compound  space group  system  functional  remark  formation energy from the elements [eV atom⁻¹]  lab value
chalcopyrite LiInSe2  I-42d  -  r2SCAN meta-GGA  -  -1.1  -
CoPdSi4  R-3m  -  HSE06 hybrid DFT  doubtful: it includes the strain energy of another functional's geometry  -0.3  -
Mg2TiO4  Imma  -  HSE06 hybrid DFT  -  -3.0  Mg2TiO4 (alloy, Fd-3m): formation enthalpy -2163 kJ/mol, or -3.203 eV/atom (298 K, quoted from thermochemical tables)
Lu4CGa2  I4/mmm  -  r²SCAN+D3(BJ)-ATM  -  -0.6  -
ordered CdS0.25Se0.75  Amm2  -  r2SCAN meta-GGA  -  -0.8  -
Mg2AgO6I  R3  R3-ordered, unlike-pair fraction 88%  r2SCAN meta-GGA  doubtful  -1.5  -
Ru6Ga5P  Immm  -  r2SCAN meta-GGA  -  -0.4  -
CaPb2O5  P-1  -  SevenNet-0 (machine-learned potential)  -  -1.4  -
SrMnSO6  P312  -  r2SCAN meta-GGA  -  -1.9  -
ordered Cr2Al0.5Ga0.5  P4/nmm  -  DFT-LDA  doubtful: it includes the strain energy of another functional's geometry  -0.1  -
BaSrTiS4  P2_1/m  -  HSE06 hybrid DFT  -  -2.0  -
Ru2Ag2Co  R3m  -  BEEF-vdW  doubtful: it includes the strain energy of another functional's geometry  0.3  -